Simulation summary

Experiment gives Al2MgO4 (Fd-3m) a = 8.08 Å.
Q: What does optB88-vdW give for Al2MgO4 spinel?
A: The cell length a is 8.139 Å.

When GeS2 (Fdd2) is measured, a = 11.66, b = 22.34, c = 6.86 Å (diffraction, on the paper's own axes).
Q: What does BLYP give for orthorhombic GeS2 (remark: it relaxed far from the starting structure)?
A: The cell length a is 11.226 Å, the unit cell dimension b is 23.677 Å and the lattice parameter c is 8.804 Å.

Q: What does DFT-HSE06 give for monoclinic NaAsS2 (P2_1/c, monoclinic)?
A: The ΔH_f is -0.65 eV atom⁻¹.

When Ti2AlC (P63/mmc) is measured, the shear modulus is 118 GPa (polycrystal, ultrasonic speeds of sound), the Young's modulus is 277 GPa (MAX phase) and the Poisson's ratio is 0.19.
Q: What does DFT-PBE give for Ti2AlC MAX phase (P63/mmc)?
A: The isotropic shear modulus is 114 GPa, the isotropic Young's modulus is 267 GPa, the ν_iso is 0.176, the C11 is 303 GPa, the C12 is 62.2 GPa and the C13 is 59.6 GPa.

In the lab, PbCsCl3 (Pm-3m) shows a = 5.599 Å (cubic perovskite, above 47 C).
Q: What does vdW-DF-cx give for cubic PbCsCl3 (Pm-3m, cubic)?
A: The cell length a is 5.642 Å.

In the lab, V2Ba3O8 (R-3m) shows a = 5.78, c = 21.34 Å (single crystal, 298 K).
Task: estimate the DFT (LDA) result for gurimite (V2Ba3O8).
Answer: cell length a 5.652 Å and lattice parameter c 20.977 Å

Task: estimate the HSE06, corrected for spin-orbit coupling result for SrBi2O6 (P-31m).
Answer: ΔH_f -1.21 eV atom⁻¹

Q: What does RPBE give for HgSb4S8 (C2/c) (remark: it relaxed far from the starting structure)?
A: The ΔH_f is -0.18 eV atom⁻¹.

When FeNbSb (F-43m) is measured, the Debye temperature is 375 K (polycrystal, calorimetric, C/T vs T² fit below 11 K).
Q: What does r2SCAN0 give for cubic FeNbSb (F-43m, cubic)?
A: The Debye temperature (Θ_D) is 367 K.

In experiments on Fe2O3 (R-3c), the formation enthalpy is -824.2 kJ/mol, or -1.708 eV/atom (α, 298 K).
Task: estimate the r2SCAN+U result for hematite (Fe2O3).
Answer: ΔH_f -1.70 eV atom⁻¹

In the lab, AlTiCo2 (Fm-3m) shows a saturation moment per atom of 0.175 μB (L2_1).
Task: estimate the LAK result for L21 AlTiCo2 (remark: in its own antiferromagnetic order).
Answer: magnetic moment per atom 0.00 Bohr magnetons per atom

Experimentally, Ti2Yb2O7 (Fd-3m) has a = 10.034 Å (293 K, diffraction).
Task: estimate the optB88-vdW result for pyrochlore Ti2Yb2O7.
Answer: cell length a 10.084 Å